Simulation summary

PBEsol gives a sheet of HfTaSe$_2$Te$_2$ a density of electronic states g(E) within roughly 0.2 eV on either side of the Fermi level of 0.463 states/eV per atom.
PBE gives Ni$_4$AgCuSn$_2$ (space group R$\bar{3}$m) (+1.5% biaxial strain parallel to (10$\bar{1}$0), zero out-of-plane strain) a density of electronic states g(E) within roughly 0.2 eV on either side of the Fermi level of 0.580 states/eV per atom, a strain energy per atom of 5.803 meV atom⁻¹ and an average in-plane stress (tensile positive) of 4.263 GPa.
LDA predicts that FeCoNi (space group I4mm) has a density of electronic states g(E) within roughly 0.2 eV on either side of the Fermi level of 1.497 states/eV per atom, an average v$_F$ of 1.632 10⁵ m/s, a spin polarisation of the electronic states near the Fermi level of -71.70 % and a maximum site-projected spin moment of 2.559 μB.
PBEsol gives Li2AgAl (space group F-43m) a density of electronic states g(E) within roughly 0.2 eV on either side of the Fermi level of 0.319 states/eV per atom and an average v$_F$ of 10.00 10⁵ m/s.
PW91 predicts that Fe$_2$Co$_2$Pd$_3$Ni (space group P2/m) (biaxial ε$_∥$ = +1.6%, (001) plane) has a density of electronic states g(E) within roughly 0.2 eV on either side of the Fermi level of 0.941 states/eV per atom, a spin polarisation of the electronic states near the Fermi level of -70.15 %, a maximum site-projected spin moment of 3.088 μB, a strain energy per atom of 7.593 meV atom⁻¹ and an average in-plane stress (tensile positive) of 5.392 GPa.
PBEsol gives HfTiB$_4$ (space group P6/mmm) (uniaxially strained by +2.4% along [0001]) a density of electronic states g(E) within roughly 0.2 eV on either side of the Fermi level of 0.118 states/eV per atom, a strain energy per atom of 6.623 meV atom⁻¹ and a uniaxial stress (+ tensile, − compressive) of 9.800 GPa.
PBE predicts that B2 AlRu (space group Pm$\bar{3}$m) has a density of electronic states g(E) within roughly 0.2 eV on either side of the Fermi level of 0.813 states/eV per atom and an average v$_F$ of 5.452 10⁵ m/s.
r2SCAN+SOC predicts that ZrWSiN (space group R3m) has a density of electronic states g(E) within roughly 0.2 eV on either side of the Fermi level of 0.569 states/eV per atom and an average v$_F$ of 3.636 10⁵ m/s.
RPBE predicts that TaNbP$_2$ (space group P$\bar{6}$m2) has a density of electronic states g(E) within roughly 0.2 eV on either side of the Fermi level of 0.183 states/eV per atom and an average v$_F$ of 3.326 10⁵ m/s.
PBEsol+D3(BJ) gives In$_2$CuP (space group Cmcm) (cell parameters taken from Na$_2$CuP) (remark: doubtful) a density of electronic states g(E) within roughly 0.2 eV on either side of the Fermi level of 0.393 states/eV per atom.
LDA predicts that Sc$_2$YN$_3$ (space group I4/mmm) (biaxial ε$_∥$ = -0.8%, (001) plane) has a density of electronic states g(E) within roughly 0.2 eV on either side of the Fermi level of 0.030 states/eV per atom.
r2SCAN predicts that ZrN (space group Fm$\bar{3}$m) (cell parameters taken from TiN) has a density of electronic states g(E) within roughly 0.2 eV on either side of the Fermi level of 0.253 states/eV per atom and an average v$_F$ of 12.48 10⁵ m/s.
PBEsol gives half-Heusler NiMnSb (space group F-43m) (at 10 GPa) a density of electronic states g(E) within roughly 0.2 eV on either side of the Fermi level of 0.266 states/eV per atom, an average v$_F$ of 7.574 10⁵ m/s, a spin polarisation of the electronic states near the Fermi level of 66.28 %, a maximum site-projected spin moment of 3.529 μB, a direction-averaged Drude plasma frequency of 5.481 eV and a ⟨ρλ⟩ (orientational average) of 14.67 10⁻¹⁶ Ω m². In experiments on NiMnSb (F-43m), the plasma energy is 4.46 eV (film, 300 K, IR reflectance). In experiments on NiMnSb (F-43m) at ambient pressure, the ordered moment is 3.79 μB (for Mn, at 15 K, by polarised neutron scattering).
SCAN predicts that Ta$_4$WC$_5$ (space group R$\bar{3}$m) has a density of electronic states g(E) within roughly 0.2 eV on either side of the Fermi level of 0.326 states/eV per atom.
LAK gives Ni$_3$Sn$_2$In$_2$ (space group C2/m) a density of electronic states g(E) within roughly 0.2 eV on either side of the Fermi level of 0.419 states/eV per atom.
rev-vdW-DF2 predicts that VWS3Se (space group P3m1) has a density of electronic states g(E) within roughly 0.2 eV on either side of the Fermi level of 0.382 states/eV per atom, a spin polarisation of the electronic states near the Fermi level of -40.54 % and a maximum site-projected spin moment of 0.668 μB.
PBEsol gives TiTa2Nb2N5 (space group C2/m) (+3% biaxial strain in the (010) plane) a density of electronic states g(E) within roughly 0.2 eV on either side of the Fermi level of 0.368 states/eV per atom, a strain energy per atom of 37.45 meV atom⁻¹ and an average in-plane stress (tensile positive) of 17.84 GPa.
PBEsol gives Ag3Cu3Sn2 (space group Pm) (+1% uniaxial strain along [001]) a density of electronic states g(E) within roughly 0.2 eV on either side of the Fermi level of 0.253 states/eV per atom, a strain energy per atom of 0.175 meV atom⁻¹ and a uniaxial stress (+ tensile, − compressive) of 0.436 GPa.
SCAN gives Sr2SbVO6 (space group P4/mmm) a density of electronic states g(E) within roughly 0.2 eV on either side of the Fermi level of 0.234 states/eV per atom, a spin polarisation of the electronic states near the Fermi level of 81.53 % and a maximum site-projected spin moment of 1.594 μB.
r2SCAN+rVV10 gives ZrTe$_2$ (space group P$\bar{3}$m1) (+2% biaxial strain parallel to (0001), zero out-of-plane strain) a density of electronic states g(E) within roughly 0.2 eV on either side of the Fermi level of 0.248 states/eV per atom and an average v$_F$ of 4.593 10⁵ m/s.
rev-vdW-DF2 predicts that TaSnSe$_4$ (space group P2/m) has a density of electronic states g(E) within roughly 0.2 eV on either side of the Fermi level of 0.440 states/eV per atom.
PBE+D2 gives rock-salt CrN (space group Fm-3m) (remark: not the ground state) a density of electronic states g(E) within roughly 0.2 eV on either side of the Fermi level of 1.212 states/eV per atom, an average v$_F$ of 2.172 10⁵ m/s, a spin polarisation of the electronic states near the Fermi level of 70.12 % and a maximum site-projected spin moment of 2.059 μB. Experimentally, CrN (Fm-3m) has an ordered moment of 2.4 μB (for Cr, in the orthorhombic phase below the Néel point, by neutron diffraction).
rev-vdW-DF2 gives BaTaO3 (space group Pm-3m) (+2% biaxial strain in the (111) plane) a density of electronic states g(E) within roughly 0.2 eV on either side of the Fermi level of 0.242 states/eV per atom, a strain energy per atom of 10.70 meV atom⁻¹ and an average in-plane stress (tensile positive) of 6.098 GPa.
r2SCAN+rVV10 predicts that MoReTe$_4$ (space group P$\bar{6}$m2) has a density of electronic states g(E) within roughly 0.2 eV on either side of the Fermi level of 0.320 states/eV per atom, a spin polarisation of the electronic states near the Fermi level of 77.75 % and a maximum site-projected spin moment of 1.006 μB.